According to WC, SiSn (F4̄3m, #216) has an empirical-model Hv of 5.777 GPa, a longitudinal sound velocity vl (polycrystalline) of 4.998 km s⁻¹, a polycrystalline shear wave velocity of 2.907 km s⁻¹ and a Debye temperature from elastic constants of 320.4 K.

According to PET-MAD-S 1.6 (machine-learned potential), zinc-blende GaN (F4̄3m, #216) has an empirical-model Hv of 16.64 GPa, a longitudinal sound velocity vl (polycrystalline) of 7.418 km s⁻¹, a polycrystalline shear wave velocity of 4.246 km s⁻¹ and a Debye temperature from elastic constants of 624.6 K. Experiment gives GaN (F-43m) a Knoop hardness of 1830 kgf/mm² (zincblende). Experiment gives GaN (P63mc) a transverse speed of sound of 4.44 km/s (from the single-crystal elastic constants) and a Debye temperature of 600 K (298 K). Experiment gives GaN (wurtzite, P63mc) a longitudinal speed of sound of 8 km/s.